Crystal	Symmetry	System	Method	Cell volume per atom [Å^3/atom]	measured
Cs3RbBiH	Cmc21	-	r²SCAN+rVV10	44	-
Ti3Sn2O8	R-3m	-	r²SCAN+rVV10	15	-
PbLu2ZnO5	Imm2	-	r²SCANh	13	-
NaH4BO4	C2	-	r2SCAN meta-GGA	8	NaH4BO4 (P21/c): volume 8.88 Å³/atom (diffraction)
BaCu2Si2	P4/nmm	-	r2SCAN meta-GGA	19	-
LuBi (lutetium bismuthide)	Pm-3m	-	r2SCAN meta-GGA	28	-
Cs2V4O11	C2/m	no spin	r²SCAN+U	24	-
Sc2TiPt5	P4/mmm	-	DFT (PBE)	16	-
KNaMn4As4	P4/mmm	-	r2SCAN meta-GGA	21	-
Tl3CdSbO5	P-1	-	r²SCAN+rVV10	18	-
Fe2CrO3F3	R-3	-	r²SCAN+U	12	-
Ga2Zr5N3	R-3m	-	DFT (PBE)	15	-
hexagonal-diamond germanium	P63/mmc	-	r²SCAN+rVV10	23	Ge (Fd-3m): volume 22.64 Å³/atom (298 K, diffraction)
Be3H4Cl2	P1	-	HSE06 hybrid DFT	13	-
(Br2)(NH3)2	R-3m	-	vdW-DF2	14	-
Rb2CuMnCl6	P4/mbm	-	r²SCAN+rVV10	24	-